Calculated properties

Crystal & Space group & Case & Method & Remark & Magnetic moment per atom [μB per atom] & expt. \\
\hline
Heusler MnCo2Si & Fm-3m & +0.5% biaxial strain in the (001) plane & LDA & - & 1.25 & unstrained MnCo2Si (Heusler L2_1, Fm-3m): saturation moment per atom = 1.25 μB (low temperature magnetometry) \\
PbMnO$_3$ & R$\bar{3}$ & - & HSE06 & doubtful: it relaxed to a cell whose proportions differ from the given one's by over 8% & 0.00 & - \\
RuSrTeO$_6$ & P312 & -2.4% [0001] uniaxial strain, lateral dimensions fixed & HSE06 & - & 0.22 & - \\
TaFeNi2 & I4/mmm & - & PBEsol & - & 0.43 & - \\
WVSe$_2$Te$_2$ & P$\bar{6}$m2 & - & TASK & - & 0.17 & - \\
SnMnCa & P4/nmm & lattice fixed to that of CaRhSn & PBEsol & - & 1.17 & - \\
CoIn & Pm-3m & - & r2SCAN & - & 0.39 & - \\
CaIr2O6 & P-31m & on the lattice of BaIr2O6 & rSCAN & - & 0.44 & - \\
MnAu5 & P-62m & +2.25% shear strain between [0001] and [1-100] & r2SCAN+rVV10 & - & 0.75 & - \\
hexagonal Mn$_3$Ge & P6$_3$/mmc & (11$\bar{2}$0) in-plane biaxial strain of +2.4%, no out-of-plane cell relaxation & r2SCAN & - & 2.73 & unstrained Mn3Ge (D0_22, I4/mmm): saturation moment per atom = 0.23 μB (298 K, composition Mn3.4Ge) \\
IrRuSrO$_6$ & P312 & - & HSE06 & doubtful & 0.11 & - \\
rhombohedral BiFeO3 & R3c & - & HSE06 & - & 0.00 & BiFeO3 (perovskite): saturation moment per atom = 0.01 μB (in a saturating field, 5 K, weak ferromagnetism of canted antiferromagnet, epitaxial film, SQUID magnetometry) \\
VCdO$_3$ & Cmcm & - & PBEsol+SOC & - & 0.20 & VCdO3 (Pnma): net moment = 0.2 μB/atom (roughly, at 2 K, by SQUID magnetometry, on a polycrystal) \\
MoVTaS$_6$ & P3m1 & - & rVV10+SOC & - & 0.10 & - \\
PtCoBr$_6$ & R$\bar{3}$ & - & vdW-DF-cx & - & 0.38 & - \\
MgMnNi4Au2N2 & I4/mmm & - & LDA & not the ground state & 0.35 & - \\